Simulation summary

Q: What does DFT (PBEsol) give for trigonal SiC (silicon carbide) (P3m1)?
A: The a is 3.083 Å, the unit-cell parameter c is 7.836 Å, the mass density is 3.096 g/cm^3, the ⟨d$_{NN}$⟩ is 1.797 Å, the minimum first-shell distance around Si is 1.886 Å and the largest Si–ligand distance in the first coordination shell is 1.903 Å.
In the lab, SiC (phase not stated) shows a density of 3.211 g/cm³ (black abrasive grain, 98.7% SiC).

Q: What does DFT (LDA) give for AlBP2 (P-4m2) (-0.75% biaxial strain in the (110) plane) (remark: without LO-TO splitting)?
A: The maximum zone-center phonon frequency (no LO-TO splitting) is 685 cm⁻¹.

Task: estimate the DFT (r2SCAN) result for tetragonal Ti$_2$Cd (I4/mmm).
Answer: ρλ figure of merit for basal-plane transport 16.07 10⁻¹⁶ Ω m² and c-axis resistivity scaling figure of merit (ρ$_{0λ}$) 30.55 10⁻¹⁶ Ω m²

Q: What does DFT (PBEsol) give for orthorhombic TaVN$_2$ (Pmm2)?
A: The lowest q = 0 optical phonon frequency ν$_{opt}$ (minus sign if imaginary) is 244.4 cm⁻¹.

Q: What does DFT (PBE) give for omega-phase titanium (remark: doubtful: it includes the strain energy of another functional's geometry)?
A: The energy relative to hcp is -5.97 meV per atom.

Q: What does DFT (PBE) give for rock-salt strontium sulphide (Fm$\bar{3}$m)?
A: The incompressibility is 49 GPa.
When it is measured, the bulk modulus is 58 GPa (powder).

Q: What does DFT (PBE) give for rock-salt titanium monocarbide (Fm$\bar{3}$m) (external pressure of 12 GPa) (remark: without LO-TO splitting)?
A: The maximum zone-center phonon frequency (no LO-TO splitting) is 561 cm⁻¹.

Task: estimate the DFT (r2SCAN) result for tetragonal yttrium dicarbide (I4/mmm) (external pressure of 6 GPa).
Answer: ΔV/V -4.633 %

Task: estimate the DFT (LDA) result for zinc-blende cadmium sulphide.
Answer: direction-averaged hole mass m$_h$ (harmonic mean) 0.248 m0
Experimentally, CdS (P63mc) has a hole mass of 0.8 m_e (300 K).

Q: What does DFT (PBEsol) give for trigonal GaAlNAs (P3m1)?
A: The a is 3.564 Å, the unit-cell parameter c is 5.981 Å, the mass density is 4.686 g/cm^3 and the ⟨d$_{NN}$⟩ is 2.059 Å.

Q: What does HSEsol give for tetragonal Zn$_2$STe (P$\bar{4}$m2) (biaxial ε$_∥$ = +3%, (001) plane)?
A: The calculated VBM–CBM gap is 1.86 eV.
When unstrained ZnS0.5Te0.5 (alloy) is measured, the band gap is 2.36 eV.

Q: What does GW (G0W0 from PBE) give for rock-salt NaF (Fm-3m) (+0.5% biaxial strain in the (001) plane)?
A: The calculated VBM–CBM gap is 10.51 eV.
As measured, unstrained NaF (Fm-3m) has a band gap of 12.0 eV (298 K, approximate value).

Q: What does DFT (PBEsol) give for cubic silver(I) oxide (Pn$\bar{3}$m) (external pressure of 12 GPa)?
A: The lowest q = 0 optical phonon frequency ν$_{opt}$ (minus sign if imaginary) is 39.18 cm⁻¹.

Task: estimate the PET-OMAD-S (machine-learned potential) result for BaAlSi (P-6m2).
Answer: polycrystalline shear modulus in the Voigt-Reuss-Hill approximation 35.51 GPa, E$_{VRH}$ 84.92 GPa, elastic stiffness constant C$_{11}$ 108.4 GPa, elastic stiffness constant C$_{12}$ 30.58 GPa, elastic stiffness constant C$_{13}$ 21.58 GPa and elastic stiffness constant C$_{33}$ 67.76 GPa

Q: What does DFT (PBEsol) give for CdInAlO4 (R3m)?
A: The electron band mass is 0.22 m0.

Task: estimate the PET-OMAD-S (machine-learned potential) result for SrZn2As2 (P-3m1).
Answer: V/N 21.8 Å3/atom